First-principles data

beta-V2N / DFT-r2SCAN / bulk modulus: 287 GPa
ordered Hg0.5Cd0.5O (space group C2/m, No. 12) / r2SCAN+rVV10 / bulk modulus: 70 GPa
C1b MnNiSb / DFT-r2SCAN / bulk modulus: 111 GPa
CaCu3O4 (space group Cmmm) / r2SCAN+rVV10 / bulk modulus: 117 GPa
Cd3As2 (space group I-42d, No. 122) / r2SCAN+rVV10 / bulk modulus: 53 GPa; vs observed: Cd3As2 (tetragonal phase I, I41/acd): bulk modulus 54 GPa (300 K, high-pressure powder XRD)
Mo2ZnN (space group P6_3mc, No. 186) / DFT-r2SCAN / bulk modulus: 216 GPa
ZrPbGeTe (space group P4/nmm, No. 129) / DFT-r2SCAN / bulk modulus: 30 GPa
jadeite (NaAlSi2O6) (space group C2/c, No. 15) / DFT-PBE / bulk modulus: 123 GPa; vs observed: bulk modulus 143 GPa (jadeite, 300 K)
SrMg2Bi2 (space group P-3m1, No. 164) / DFT-r2SCAN / bulk modulus: 37 GPa
HgSb2Se4 (space group C2/m, No. 12) / r2SCAN+rVV10 / bulk modulus: 28 GPa
AuCOCl (space group Cmcm, No. 63) / r2SCAN+rVV10 / bulk modulus: 12 GPa
AgInS2 (space group R-3m, No. 166) / r2SCAN+rVV10 / bulk modulus: 81 GPa; vs observed: AgInS2 (chalcopyrite, I-42d): bulk modulus 54.1 GPa